Calculated properties

With DFT (r2SCAN), we obtain for 8-MnP4 a mean atomic volume of 14.4 Å³/atom. As measured, MnP4 (P-1) has a volume of 14.61 Å³/atom (diffraction).
With DFT (r2SCAN), we obtain for CaMg2Si2 [I4/mmm] a mean atomic volume of 21.4 Å³/atom.
With DFT (r2SCAN), we obtain for the strontium lanthanum iridium oxide SrLaIrO6 [P-31c] a mean atomic volume of 15.5 Å³/atom.
Calculations on Sc6RhIr5 [Cmmm] with DFT (r2SCAN) yield a mean atomic volume of 16.6 Å³/atom.
With r2SCAN+rVV10, we obtain for C12I4F6 [P21212] a mean atomic volume of 17.9 Å³/atom. Experiment gives C12I4F6 (P21212) a volume of 18.38 Å³/atom (110 K, diffraction).
With DFT (r2SCAN), we obtain for the gadolinium copper germanide Gd3Cu2Ge4 [C2/m] a mean atomic volume of 20.1 Å³/atom.
Calculations on the lanthanum nickel silicide La3NiSi3 [C2/m] with DFT (r2SCAN) yield a mean atomic volume of 23.1 Å³/atom.
Calculations on intermetallic Co2Pd9Au [P4/mmm] with DFT (r2SCAN) yield a mean atomic volume of 14.7 Å³/atom.